Computed values

cubic aluminium phosphate (AlPO₄) (space group #218) by r2SCAN+rVV10 → energy of formation -2.85 eV per atom [measured: AlPO4 (P3221): formation enthalpy -1734 kJ/mol (298.15 K, HF solution calorimetry of Juza et al.)]